1. Ti4Ag3Au5 (I4mm): r2SCAN V/N 17 Å^3/atom
2. bromoform (CHBr3) (P6_3, No. 173), at 1.5 GPa: r2SCAN+D3(BJ) V/N 21 Å^3/atom
3. SrMg4Ge3 (P4/mmm, No. 123): r2SCAN V/N 23 Å^3/atom
4. Y4Ir7Ge6 (Im-3m): PBEsol V/N 17 Å^3/atom
5. IrSn2 (Fm-3m, No. 225), +0.75% biaxial strain in the (110) plane: PBEsol V/N 21 Å^3/atom; vs experiment: unstrained IrSn2 (Fm-3m): volume = 21.22 Å³/atom (diffraction)
6. Fe4O5 (Cmcm): PBEsol (remark: not the ground state) V/N 9 Å^3/atom; vs experiment: volume = 9.94 Å³/atom (diffraction)
7. RuPt2Ni2Ga5 (P4mm, No. 99), at 4 GPa: SevenNet-l3i5 (machine-learned potential) V/N 14 Å^3/atom
8. BaZnO2 (P3121), +1% uniaxial strain along [0001]: rigid-ion Morse (force field) V/N 17 Å^3/atom; vs experiment: unstrained BaZnO2 (P3121): volume = 16.84 Å³/atom (diffraction)
9. MgCu2SiSSe3 (Cm, No. 8), -0.8% biaxial strain in the (001) plane: r2SCAN V/N 21 Å^3/atom
10. WTe2 (tungsten ditelluride) (P-6m2, No. 187), -0.5% biaxial strain in the (0001) plane: rev-vdW-DF2 V/N 26 Å^3/atom
11. HgVS2 (Pmc2_1, No. 26), no spin: rVV10 V/N 20 Å^3/atom
12. As4Te3S3 (Cm), -1.2% biaxial strain in the (001) plane: MACE-MPA-0+D3(BJ) (machine-learned potential) V/N 25 Å^3/atom